In the lab, RbCaF3 (Pm-3m) shows a shear modulus of 27.28 GPa (cubic perovskite, 298 K, Hill average of measured single-crystal elastic constants, ultrasonic pulse) and a Poisson's ratio of 0.27 (perovskite, 298 K, Hill average of measured single-crystal constants, ultrasonic pulse).
Q: What does r²SCAN+rVV10 give for RbCaF3 (Pm-3m)?
A: The shear modulus of a randomly oriented polycrystal is 30.8 GPa, the polycrystalline elastic modulus E is 78.4 GPa, the ν (polycrystalline) is 0.274, the elastic tensor component C$_{11}$ is 129 GPa, the elastic tensor component C$_{12}$ is 22.3 GPa and the elastic tensor component C$_{13}$ is 22.3 GPa.

Q: What does GGA-PBE give for LuSi (lutetium monosilicide) (Cmcm)?
A: The volume is 20.1 Å³ per atom.

Task: estimate the G0W0 from r²SCAN result for Cs2PdSe8 (I41/acd) (on the r2SCAN+rVV10 structure).
Answer: theoretical E$_g$^dir 2.20 eV

Task: estimate the PBE+D3 result for ilmenite nickel titanate (remark: D3 may have made this false).
Answer: NAC-corrected ω$_{max}$ at Γ 690 cm⁻¹

Q: What does r²SCAN0 give for Zn2MoO4(TeO3) (P21)?
A: The ΔH$_f$ is -1.68 eV per atom.

Experiment gives BeTe (F-43m) a refractive index of 2.65 (at 589 nm).
Task: estimate the r²SCAN with independent particles and G0W0's gap, at 589 nm result for BeTe (beryllium telluride) (F$\bar{4}$3m) (on the r2SCAN structure).
Answer: RI 2.60 and linear birefringence 0.000

When CuCl2 (C2/m) is measured, the formation enthalpy is -220 kJ/mol (298 K).
Task: estimate the PET-OMATPES (a learned potential that was trained on r²SCAN), at its own relaxed structure and not DFT's result for tolbachite (copper(II) chloride) (C2/m).
Answer: ΔH$_f$ -0.74 eV per atom

Measurements on MnTe2 (Pa-3) find a formation enthalpy of -30 kcal/mol (298 K).
Q: What does r2SCAN meta-GGA give for pyrite-type manganese ditelluride?
A: The ΔH$_f$ is -0.41 eV per atom.

Experiment gives LiBaB9O15 (R-3c) a = 10.964, c = 17.033 Å (293 K, diffraction).
Q: What does DFT-LDA give for LiBaB9O15 (R-3c)?
A: The lattice parameter along the a axis is 10.811 Å and the lattice parameter c is 17.010 Å.

Q: What does B3LYP give for SnGeS$_3$ (P2$_1$/c) (remark: it relaxed far from the starting structure)?
A: The ΔH$_f$ is -0.44 eV per atom.

Experiment gives HfGeO4 (I41/a) a = 4.85, c = 10.5 Å (scheelite).
Q: What does rev-vdW-DF2 give for HfGeO4 (I41/a)?
A: The lattice parameter along the a axis is 4.875 Å and the lattice parameter c is 10.539 Å.

Q: What does revPBE, Reuss's bound, as under hydrostatic pressure give for CuSe$_3$Br (Pmna) (remark: it relaxed far from the starting structure)?
A: The B$_0$ is 10 GPa.

As measured, Ta2AlC (P63/mmc) has a bulk modulus of 251 GPa (by compression in a diamond-anvil cell).
Q: What does r²SCAN+D4 give for Ta$_2$AlC MAX phase?
A: The B$_0$ is 211 GPa.

Q: What does LAK give for CsCl-type TiFe?
A: The net spin moment is 0.38 Bohr magnetons per atom.

When PbFe12O19 (P63/mmc) is measured, the saturation moment per atom is 0.625 μB (magnetoplumbite).
Q: What does revPBE give for PbFe$_{12}$O$_{19}$ (lead hexaferrite) (P6$_3$/mmc)?
A: The net spin moment is 0.62 Bohr magnetons per atom.

As measured, LiNiPO4 (Pnma) has an ordered moment of 2.2 μB (for Ni, give or take 0.2, at 5 K, by neutron diffraction, on a single crystal).
Task: estimate the r²SCAN0 result for LiNiPO4 (Pnma).
Answer: site-resolved spin magnetic moment of Ni 1.77 μ_B